Calculated properties

compound	space group	system	experimental value	method	cell volume per atom [Å³ per atom]
pre-perovskite lead titanate	-	+2% (110) biaxial strain	unstrained PbTiO3 (I4/m): volume = 14.65 Å³/atom (293 K, diffraction)	SevenNet-0 (machine-learned potential)	15.7
LaYLu₂O₆	P4/mmm, No. 123	at 1.5 GPa	-	GGA-PBEsol	14.5
SiGe	P3m1, No. 156	+2.4% strain applied along the [112̄0] axis	-	GGA-PBE	22.4
SiGa	I4̄m2, No. 119	-	-	GGA-PBE	17.4
sinoite (disilicon dinitride oxide)	-	-	volume = 11.81 Å³/atom (diffraction)	MACE-MPA-0+D3(BJ) (machine-learned potential)	11.9
normal spinel magnesium orthostannate	Fd3̄m, No. 227	-	-	GGA-PBEsol	11.3
Nb3Sn	P63/mmc	-	Nb3Sn (Pm-3n): volume = 18.49 Å³/atom (diffraction)	GGA-PBE	19.4
CoNiGeSi	Pm, No. 6	-1.6% strain applied along the [100] axis	-	GGA-PBEsol	12.3